DFT results

Compound; Space group; Case; measured; Functional; Result
Lu1 O4 Ta1; Pnc2; -; -; SevenNet-l3i5 (machine-learned potential); "shear modulus (VRH average) 49.77 GPa; VRH-averaged elastic modulus E 132.4 GPa; Poisson's ratio (Voigt–Reuss–Hill average) 0.331; longitudinal sound velocity vl (polycrystalline) 4.632 km s⁻¹; transverse acoustic velocity vT in polycrystalline form 2.331 km s⁻¹; elastic Debye temperature θD 333.7 K"
I6 Rb2 Sn1; Fm-3m; -; volume = 43.36 Å³/atom (diffraction); SevenNet-l3i5+D3(BJ) (machine-learned potential); cell volume per atom 42 Å³/atom
Cu2 Ga1 O4 Sc1; P-3m1; -; -; PBEsol; bulk modulus K 154 GPa
Au1 I1; -; ultrathin sheet; -; r²SCAN; calculated bandgap energy 2.3 eV
ordered Sn0.75Ge0.25Te0.75Se0.25; R3m; biaxial ε∥ = -3%, (0001) plane; -; r²SCAN; "strain-induced change in total energy 7.388 meV atom⁻¹; direction-averaged in-plane stress σip (positive for tension) -1.076 GPa"
cubic HfO2; -; -; HfO2 (monoclinic, P21/c): smallest direct gap = 5.61 eV (powder, 300 K, diffuse reflectance); PBEsol; calculated Eg^dir 4.115 eV
SnSi4C5; I-4; at 6 GPa; -; PBE+D3(BJ); calculated bandgap energy 1.8 eV
ordered BaZr0.5Ti0.5O3; Pmm2; -; BaZr0.5Ti0.5O3 (alloy, Pm-3m): band gap = 3.3 eV (diffuse reflectance); r²SCAN; calculated bandgap energy 2.8 eV